[PET-OMat-S (machine-learned potential)] La2AsSe in C2/c: bulk modulus = 66 GPa
[HSE06] TaRh₂Al in P4/mmm, uniaxial strain ε = -1% along [110]: volume = 14.2 Å³ per atom
[r2SCAN+D3(BJ)] SnZnSe₂ in P3m1, P = 6 GPa: volume = 23.9 Å³ per atom
[PET-OMat-S (machine-learned potential)] Sr₂Pd₄As₃ in I4̄m2: shear modulus (Hill average) = 26.38 GPa, Young's modulus (Hill average) = 71.36 GPa, elastic constant C11 = 115.3 GPa, elastic constant C12 = 52.51 GPa, elastic constant C13 = 66.66 GPa, elastic constant C33 = 129.1 GPa
[HISS] MgWMn₂B₄ in Pmmm: density of states within about 0.2 eV of the Fermi level = 0.198 states/eV per atom, shear modulus (Hill average) = 188.1 GPa, Young's modulus (Hill average) = 440.5 GPa, Poisson's ratio (Hill average) = 0.171, longitudinal speed of sound in a polycrystal = 7.644 km/s, transverse speed of sound in a polycrystal = 4.816 km/s
[TPSS] RhAg3Pd2 in P4/mmm: net moment = 0.15 μB per atom
[SevenNet-l3i5 (machine-learned potential)] Ti2CrRu in Fm-3m: shear modulus (Hill average) = 42.69 GPa, Young's modulus (Hill average) = 119.1 GPa, elastic constant C11 = 277.2 GPa, elastic constant C12 = 146.7 GPa, elastic constant C44 = 31.91 GPa, Poisson's ratio (Hill average) = 0.396
[OFR2] La4GeTeSe2 in I4/mmm: calculated band gap = 0.00 eV
[HSE06] ScPdLiAl in I4̄m2: volume = 16.0 Å³ per atom
[PET-OMAD-S+D3(BJ) (machine-learned potential)] akimotoite (magnesium metasilicate) in R3̄, -1.5% equibiaxial strain in (112̄0): volume = 8.5 Å³ per atom [experimental value: unstrained MgSiO3 (R-3): volume 8.75 Å³/atom (diffraction)]
[r2SCAN] Lu₂NO in Fd3̄m: volume = 13.1 Å³ per atom
[MACE-MPA-0 (machine-learned potential)] Zr2TiV6Mn3 in Immm, +1% uniaxial strain along [001]: volume = 14.3 Å³ per atom
[MS1] Mg₂SiGeP₂As₂ in P1, P1 ordering, 58% unlike pairs (remark: doubtful): mean electron mass = 0.61 electron masses
[PBEsol] Sc₅Bi₄Te in I4/mmm: volume = 25.9 Å³ per atom
[SCAN] Ge2Si in I4/mmm, started as MoSi2 type: energy of formation = 0.53 eV per atom
[MACE-MPA-0 (machine-learned potential)] TiMnPtZn in I-4m2 (remark: doubtful): energy of formation = -0.47 eV per atom